First-principles data

Formula, Symmetry, System, Method, Remark, Result, observed
trigonal V3Na3O8, P-3m1, -, DFT (r2SCAN), -, magnetic moment 0.0 μ_B/atom, -
rhombohedral NaRbO8Cl2, R3m, -, MACE-MPA-0+D3(BJ) (machine-learned potential), -, V/N 17 Å³ per atom, -
trigonal Zn2SSe, P3m1, +0.75% uniaxial strain parallel to [11-20], DFT-PBE, -, V/N 22 Å³ per atom, -
YNbO4, P2/c, -, SevenNet-l3i5 (machine-learned potential), -, formation enthalpy -3.1 eV/atom, -
rhombohedral SnCd2GeO6, R3, -, PET-OMat-S (machine-learned potential), -, V/N 12 Å³ per atom, -
tetragonal Gd2SiMoO8, I-4, +1.5% equibiaxial strain in (001), DFT-PBEsol, -, V/N 12 Å³ per atom, -
HfTiIr2Si4, Pm, +1% biaxial strain in the (001) plane, PET-MAD-S 1.6 (machine-learned potential), -, V/N 15 Å³ per atom, -
monoclinic NiTiSi4, P2/c, -, DFT-PBEsol, -, D(E) averaged from about 0.4 eV below to about 0.4 eV above E_F 0.348 states/eV per atom, -
Ta6CN2, P312, -, LAK, -, D(E) averaged from about 0.2 eV below to about 0.2 eV above E_F 0.268 states/eV per atom, -
tetragonal InScN2, P4/mmm, -, hybrid DFT (HSE06), -, theoretical E_g 1.7 eV, -
tetragonal WMoSe6, P4mm, -, DFT-PBEsol, doubtful, D(E) averaged from about 0.2 eV below to about 0.2 eV above E_F 0.344 states/eV per atom, -
monoclinic VNb2TaO10, Pm, "[010] axis strained by +2%, remaining dimensions unchanged", PBEsol+U, doubtful: the differences between the cells may be largely numerical noise or rounding, hole eff. mass (directional harmonic avg.) 2.416 m0, -
rhombohedral Sb, R-3m, -, DFT (r2SCAN), without LO-TO splitting, ω_max(Γ) 157 cm^-1, "highest zone-centre phonon = 149.8 cm⁻¹ (A7 (Sb-I), 300 K, Raman spectroscopy)"
hexagonal SnGe, P6_3/mmc, -, GFN1-xTB (tight binding), doubtful: it relaxed to a cell whose proportions differ from the given one's by over 8%, V/N 21 Å³ per atom, -
rhombohedral InSc3Y3N7, R3m, -1.5% uniaxial strain parallel to [0001], DFT-PBE, -, V/N 13 Å³ per atom, -
orthorhombic Al2GaInSb4, Pmm2, -, DFT (LDA), without LO-TO splitting, ω_max(Γ) 324 cm^-1, -
tetragonal Zn5Se4Te, I-4m2, -, DFT (r2SCAN), -, hole eff. mass (directional harmonic avg.) 0.296 m0, -
cubic AlCuPtNi, F-43m, -, PET-OMat-S (machine-learned potential), -, frequency of the lowest Γ-point optical mode (negative values denote imaginary frequencies) 128.9 cm^-1, -
BeZn3O4, I-42m, -, PET-OMat-S (machine-learned potential), -, V/N 11 Å³ per atom, -
trigonal S (elemental sulfur), P3_121, -, DFT-PBE, doubtful: it relaxed to a cell whose proportions differ from the given one's by over 8%, V/N 33 Å³ per atom, "S (Fddd): volume = 25.76 Å³/atom (298 K, diffraction)"
LiInTe2, R3m, -, optB88-vdW, doubtful: so small a gap may close between the k-points, theoretical E_g 0.0 eV, "LiInTe2 (tetragonal, I-42d): band gap = 1.5 eV (direct)"
monoclinic TaLaBa2O6, C2/m, "+2% (001) biaxial strain, out-of-plane dimension fixed", DFT-PBEsol, -, avg. NN distance r_NN 2.196 Å; minimum first-shell distance around O 2.018 Å; distance from O to its farthest first-shell neighbor 2.021 Å, -
Ti3SnS8, -, sheet, HSEsol, -, electron affinity 6.2 eV, -
trigonal GeSiCSn, P3m1, -, DFT-PBE, -, length of lattice vector a 3.750 Å; lattice parameter c 6.244 Å; calculated density 5.055 g/cm³; avg. NN distance r_NN 2.120 Å; minimum first-shell distance around C 1.920 Å; distance from C to its farthest first-shell neighbor 1.920 Å, -